First-principles data

HSE06 gives the (100) surface of Mg2ZrRh (space group I4/mmm) (6.4 Å film) a near-Fermi-level density of states (DOS, window half-width ≈ 0.2 eV) of 0.781 states/eV per atom. PET-OMat-S (machine-learned potential) predicts that ordered Cd0.75Hg0.25Se (space group Amm2) has a bulk modulus B_0 of 43 GPa. PBEsol gives a slab cut parallel to the (100) plane of Mo2RuNi (thickness ≈ 8 Å, indexed as {110} in the underlying tetragonal cell, Ag substituted for the outermost Ni) a mean NN distance of 2.592 Å, a z_max − z_min of the atomic positions of 6.154 Å and a separation between a replacement atom and the closest atom in the rest of the thin film of 2.783 Å. PBEsol gives BeCu2Cl4 (space group I-42m) a cell length a of 5.327 Å, a unit-cell edge length c of 9.634 Å, a ρ_calc of 3.376 g cm⁻³, a mean NN distance of 2.107 Å and a mean Cu–neighbor distance (4 nearest neighbors) of 2.295 Å. PBEsol predicts that phosphorus incorporated on the selenium sublattice (site 1 of 3) in ordered Cd0.875Zn0.125S0.625Se0.375 (space group P3m1) (1 in every 9 substituted) has a substitution energy of 1.85 eV. HSE12s predicts that Y5RuIr4 (110) (space group P4/mmm) (7.2 Å thick layer) has a computed E_g of 0.00 eV. r2SCAN gives antimony incorporated on the niobium sublattice in Ca5NbN4F2 (space group Amm2) (1 in every 4 substituted) a substitution energy of 4.25 eV. r2SCAN+SOC gives Al substituting for Si (site 2 of 5) in Ge6Si5C (space group Pmm2) (1 in 20) (remark: doubtful: it includes the strain energy of another functional's geometry) a substitution energy of -0.42 eV. HSE06 gives Sc2ZrNiCu2AlGa2 (space group Amm2) (remark: doubtful: the cell and its end members may not have kept one structure) a mixing enthalpy with respect to Amm2 Sc2ZrNiCu2Al3 and Amm2 Sc2ZrNiCu2Ga3 of 3.314 meV per atom. HSE06 predicts that a neutral silicon vacancy defect in Cu3Si (space group C2/m) (32-atom supercell, Cu-rich conditions) (remark: doubtful: it includes the strain energy of another functional's geometry) has a defect formation energy of 0.36 eV. r2SCAN predicts that SrCo2GeP (100) (space group I4mm) (7.5 Å thick layer) has a work function φ of 3.96 eV. r2SCAN+SOC gives Ta2W5 (0001) (space group R-3m) (6.4 Å thick layer) a work function φ of 4.26 eV. LC-ωPBE predicts that a neutral O interstitial in Hf2GeSiO8 (space group Cmmm) (24-atom cell) has a computed largest eigenvalue gap in the neighborhood of the Fermi level of 9.656 eV and a computed highest occupied to lowest unoccupied eigenvalue gap of 9.656 eV. HSE06 predicts that strontium incorporated on the barium sublattice in BaCuSi2P3 (space group P21/m) (1 in every 6 substituted) (remark: doubtful: it includes the strain energy of another functional's geometry) has a substitution energy of 0.47 eV. HSE06 gives scandium incorporated on the lithium sublattice (site 1 of 2) in hexagonal LiO (1 in every 16 substituted) a computed largest eigenvalue gap in the neighborhood of the Fermi level of 2.333 eV, a computed highest occupied to lowest unoccupied eigenvalue gap of 2.333 eV, a net μ_spin per cell of 2 Bohr magnetons and a largest local spin magnetic moment μ_spin of 0.619 Bohr magnetons. Experiment gives undoped LiO (P63/mmc) an optical gap of 3.0 eV (powder, 295 K, UV/Vis diffuse reflectance). TM predicts that YRhAu2 (space group P4/mmm) has a near-Fermi-level density of states (DOS, window half-width ≈ 0.4 eV) of 0.189 states/eV per atom. MACE-MPA-0 (machine-learned potential) predicts that Ni2SnO4 (space group Fd-3m) has an isotropic shear modulus μ (Hill approximation) of 53.74 GPa, a modulus of elasticity (Hill average) of 146.1 GPa, an elastic tensor component C11 of 221.2 GPa, an elastic tensor component C12 of 148.2 GPa, an elastic tensor component C44 of 69.69 GPa and a frequency of the highest optical mode at Γ in the computed cell of 619.4 cm-1. r2SCAN+D3(BJ) predicts that ordered PdSe0.75S1.25 (space group P3m1) has a ρ_calc of 6.255 g cm⁻³, a mean NN distance of 2.420 Å, a cell length a of 7.258 Å, a unit-cell edge length c of 4.788 Å, a mean Se–neighbor distance (3 nearest neighbors) of 2.494 Å and a mean S–neighbor distance (3 nearest neighbors) of 2.411 Å. LDA predicts that NaIn2I3 (001) (space group Immm) (14.3 Å thick layer) has an electron affinity χ of 3.35 eV. HISS predicts that a neutral titanium vacancy defect in natisite-type Na2TiGeO5 (supercell size: 36 atoms) has a computed largest eigenvalue gap in the neighborhood of the Fermi level of 3.274 eV, a computed highest occupied to lowest unoccupied eigenvalue gap of 0.754 eV, a net μ_spin per cell of 4 Bohr magnetons and a largest local spin magnetic moment μ_spin of 1.792 Bohr magnetons. r2SCAN predicts that fluorine incorporated on the oxygen sublattice in OsOCl2 (space group Immm) (1 in every 9 substituted) (remark: doubtful) has a near-Fermi-level density of states (DOS, window half-width ≈ 0.4 eV) of 0.252 states/eV per atom. HSE06 predicts that a neutral Rh vacancy in LaRh2Zn3 (space group P6/mmm) (36-atom cell) has a near-Fermi-level density of states (DOS, window half-width ≈ 0.4 eV) of 0.404 states/eV per atom. HSE06 predicts that a slab cut parallel to the (001) plane of Sr5Sn2 (~8 Å thick, outermost Sn replaced by Al) has a computed E_g of 0.00 eV. r2SCAN predicts that tantalum incorporated on the titanium sublattice in TiMn3Ir2Al2 (space group P-4m2) (1 in every 4 substituted) (remark: doubtful: it includes the strain energy of another functional's geometry) has a substitution energy of 0.92 eV. r2SCAN predicts that the (010) surface of MgCdHgS3 (space group Imm2) (4.1 Å film) has a surface energy σ of 0.38 J m-2. r2SCANh predicts that Rb substituting for Cs in CsFeF4 (space group Pbcm) (1 in 4) (remark: not the ground state) has a computed largest eigenvalue gap in the neighborhood of the Fermi level of 3.061 eV, a computed highest occupied to lowest unoccupied eigenvalue gap of 3.061 eV, a net μ_spin per cell of 20 Bohr magnetons and a largest local spin magnetic moment μ_spin of 4.209 Bohr magnetons. r2SCAN gives Hf3IrAu2Al3 (space group P31m) a near-Fermi-level density of states (DOS, window half-width ≈ 0.4 eV) of 0.464 states/eV per atom. r2SCAN predicts that the (110) surface of Sc3Ru2Cu (space group P4/mmm) (4.5 Å film) has a surface energy σ of 1.79 J m-2. HSE06 gives CaLa2Ni2 (100) (space group Cmmm) (4.1 Å thick layer) a computed E_g of 0.00 eV. HSE06 gives phosphorus incorporated on the silicon sublattice in Ge5Si (space group R32) (1 in every 8 substituted) a computed largest eigenvalue gap in the neighborhood of the Fermi level of 0.452 eV and a computed highest occupied to lowest unoccupied eigenvalue gap of 0.000 eV. HSE06 predicts that nickel incorporated on the gallium sublattice in InGaO3 II (1 in every 8 substituted) has a computed highest occupied to lowest unoccupied eigenvalue gap of 1.653 eV, a net μ_spin per cell of 1 Bohr magnetons and a largest local spin magnetic moment μ_spin of 0.913 Bohr magnetons. SOGGA predicts that Mo2Cr (0001) (space group P-3m1) (13.2 Å thick layer) has a surface energy σ of 3.47 J m-2.